Simulation summary

Task: estimate the r2SCAN meta-GGA result for PdInGaTe3 [P3m1].
Answer: r2SCAN logarithmically averaged phonon energy ħω_log 9.7 meV, clean-limit London penetration depth (r2SCAN) 56 nm, clean-limit coherence length (r2SCAN) 107 nm, spread of SC gap Δ(k) over the FS, r2SCAN 53 % and λ⟨ω²⟩ (r2SCAN) 95 meV²

Task: estimate the HSE06 hybrid DFT result for TaPtAl [No. 216].
Answer: magnetization M 0.0 μ_B/atom

Q: What does a learned potential, on a structure that the potential relaxed and DFT didn't give for SnF2 (stannous fluoride) [No. 39]?
A: The MLIP-relaxed volume (no DFT relaxation) is 17.60 Å3/atom, the energy of formation ΔEf from a machine-learned interatomic potential at the geometry optimized with that potential rather than DFT is -2.313 eV atom⁻¹ and the ΔE_MLIP vs. competing phases (MLIP-relaxed, not DFT-relaxed) is 55 meV per atom.
As measured, SnF2 (P212121) has a volume of 18.11 Å³/atom (diffraction). As measured, SnF2 (monoclinic, C2/c) has a formation enthalpy of -649 kJ/mol.

Q: What does r2SCAN meta-GGA give for LiCdZn [No. 156]?
A: The density is 6.10 g/cm^3, the energy relative to the most stable decomposition products is 67 meV per atom, the E_coh is 1.52 eV atom⁻¹ and the D(EF) is 0.28 per eV per atom.

Task: estimate the r2SCAN meta-GGA result for ordered Ba1.5Sr0.5Pt [No. 164].
Answer: magnetization M 0.0 μ_B/atom

Q: What does r²SCAN+D4 give for V2Te4O13 [No. 14]?
A: The magnetization M is 0.0 μ_B/atom.

Q: What does phonons alone in PBEsol, at 300 K give for KLi2Pd3 [No. 191]?
A: The electron mean free path at 300 K is 34.7 nm.

Task: estimate the r2SCAN meta-GGA result for Y2Pt2Pb [No. 127].
Answer: solar absorptivity of a planar surface 39 %, plasmonic quality factor −ε1/ε2 at 633 nm 0.00, R at 633 nm 54 % and T_vis (daylight, 10 nm thick film) 21 %

Q: What does r²SCAN+rVV10 give for RbGeBr3 (rubidium germanium bromide) [No. 167]?
A: The calculated smallest direct band-gap energy Eg,dir is 0.72 eV.

Task: estimate the r2SCAN meta-GGA result for ordered K0.5NaLi0.5SO4 [No. 143] (remark: without LO-TO splitting).
Answer: highest optical phonon frequency at Γ 1198 1/cm

Task: estimate the r²SCAN+rVV10 result for Lu5Hg2N5 [No. 139].
Answer: formation energy from the elements -1.6 eV atom⁻¹

Task: estimate the the Bethe-Salpeter equation (on r²SCAN's bands) result for SrZrV2O8 [No. 12].
Answer: first bright exciton's total oscillator strength 0.48 per nm³, singlet–triplet exchange splitting of the lowest exciton 366.0 meV, S1 exciton binding energy (BSE) 1.411 eV and first bright exciton energy above S1 327 meV